formula	space group	system	expt.	method	remark	result
MoRh2	P21/m	-	-	PBEsol	-	density of states within about 0.4 eV of the Fermi level 0.775 states/eV per atom
β-MnO2	P4_2/mnm	-	ordered moment 2.34 μB (rutile, for Mn, neutron scattering)	PBEsol	-	density of states within about 0.4 eV of the Fermi level 0.274 states/eV per atom; largest spin moment on one atom 2.135 μB
Al4CuPt3Ca2	P-4m2	neutral Ca on the Pt site (CaPt) (5-fold site), pure-element reservoirs, 30-atom supercell	-	vdW-DF3-opt1	doubtful: it includes the strain energy of another functional's geometry	formation energy 3.97 eV
In4ScN5	Cm	(010) surface plane, t_film = 7.0 Å	-	HISS	-	ionization energy 5.67 eV
AlCuSe2	R3m	-	-	HSE06	-	density of states within about 0.4 eV of the Fermi level 0.033 states/eV per atom
RuAlO4	P21/c	N substituting for O (next to 2 Al and 1 Ru), 1 in 24	-	r²SCAN+D3(BJ)-ATM	doubtful: it includes the strain energy of another functional's geometry	substitution energy 3.76 eV
YHSe2	-	neutral Y monovacancy (VY) in a sheet, supercell size: 32 atoms	-	r²SCAN+D3(BJ)-ATM	doubtful	electron affinity 5.17 eV
Ba3Pd4Zn4	I-43m	-	-	LDA	-	density of states within about 0.4 eV of the Fermi level 0.566 states/eV per atom
moganite (SiO2)	C2/c	-	SiO2 (phase not stated): band gap 8.95 eV	HSE06	-	calculated band gap 7.64 eV
NbK2FrO4	I-42m	(100) surface plane, t_film = 16.2 Å	-	mBEEF	-	electron affinity 2.18 eV
CdZn4Te5	I-4	neutral Zn vacancy, 30-atom cell, from the pure elements	-	LDA	doubtful: it includes the strain energy of another functional's geometry	formation energy 2.51 eV
AuIrTi	C2/m	(100) surface plane, t_film = 4.4 Å	-	HSE06	doubtful: it includes the strain energy of another functional's geometry	surface energy 1.80 J/m²
Sc5RuPd4	P4/mmm	neutral Sc-on-Ru antisite, 40-atom cell	-	PBEsol+DMFT	-	largest lasting moment of a d shell in the paramagnet 0.019 μB; largest instantaneous moment of a d shell 1.463 μB
Ag3AsS4	I-42m	-	-	PBEsol	-	elastic constant C33 76.17 GPa; elastic constant C44 18.07 GPa; Poisson's ratio (Hill average) 0.398; longitudinal speed of sound in a polycrystal 4.096 km/s; transverse speed of sound in a polycrystal 1.688 km/s; elastic Debye temperature 203.4 K
ZnCd4SeTe4	Cm	-	-	PET-MAD-S 1.6 (machine-learned potential)	-	bulk modulus 41 GPa
AlSBr	C2/m	Mg incorporated on the Al sublattice (MgAl), site fraction 1/12	-	r²SCAN+D3(BJ)	-	lattice constant a 13.93 Å; lattice constant b 3.720 Å; lattice constant c 6.756 Å; mean distance from the doped site to its 4 nearest neighbours 2.462 Å; change in volume per atom -0.057 %
GaInCu6	P-6m2	neutral In on the Cu site (InCu) (site 2 of 2), supercell size: 24 atoms	-	LDA	-	density of states within about 0.4 eV of the Fermi level 0.295 states/eV per atom
MgNa4SiGeSe6	P1	-	-	PBEsol	-	electron effective mass 0.67 electron masses
Sn3ZrS4Se4	C2/m	As incorporated on the S sublattice (AsS) (next to 3 Sn), site fraction 1/8	-	PBEsol	-	substitution energy 1.37 eV
Mn2VPO7	Cm	-	-	r2SCAN	-	largest spin moment on one atom 4.193 μB
AlGa3As2Sb2	P1	neutral H interstitial (H_i), supercell size: 32 atoms	-	r²SCAN+D4	doubtful: the moment doesn't fit the electron count, so bands are partly filled on this k-mesh	net spin moment of the cell 0.667 μB; largest spin moment on one atom 0.049 μB
SrBaSiO4	P2_1/m	neutral native Sr interstitial (Sr_i), pure-element reservoirs, 56-atom supercell	-	HSE06	-	formation energy 5.35 eV
AgLa2Sr	P4mm	Y incorporated on the Sr sublattice (YSr), site fraction 1/8	-	BEEF-vdW	-	density of states within about 0.4 eV of the Fermi level 1.309 states/eV per atom
Mo2TiSi2C5	P3m1	In incorporated on the Si sublattice (InSi) (site 1 of 2), site fraction 1/8	-	LDA	doubtful: it includes the strain energy of another functional's geometry	substitution energy 2.76 eV
HgCu2SiSe2Te2	Fmm2	neutral Si monovacancy (VSi), pure-element reservoirs, 32-atom supercell	-	PET-OMAD-S (machine-learned potential)	-	formation energy 1.66 eV
B6N5P	Pmm2	neutral B monovacancy (VB) (site 2 of 4), supercell size: 48 atoms	-	GFN1-xTB (tight binding)	-	calculated widest gap near the Fermi level 1.757 eV; calculated gap between filled and empty levels 0.000 eV
HgCd2MgTe4	P3m1	(11-20) surface plane, t_film = 6.9 Å	-	PBEsol	-	ionization energy 5.45 eV
Ti3Cu3O	Fd-3m	-	-	PBEsol	-	density of states within about 0.4 eV of the Fermi level 0.885 states/eV per atom
AuNb2Ta3	Cmmm	-	-	SevenNet-l3i5 (machine-learned potential)	-	formation energy 0.01 eV per atom
Sn2Pb5S5Se2	Cm	neutral Se on the S site (SeS) (site 2 of 5), pure-element reservoirs, 42-atom supercell	-	PET-OMat-S (machine-learned potential)	-	formation energy 0.02 eV
Pd7Ta	C2/m	-	-	r2SCAN	-	lattice constant a 5.584 Å; lattice constant b 5.582 Å; lattice constant c 8.233 Å
Sc2Cr2CSi2	C2/m	-	-	r2SCAN	-	lowest optical phonon at the zone centre (negative if imaginary) 193.2 cm⁻¹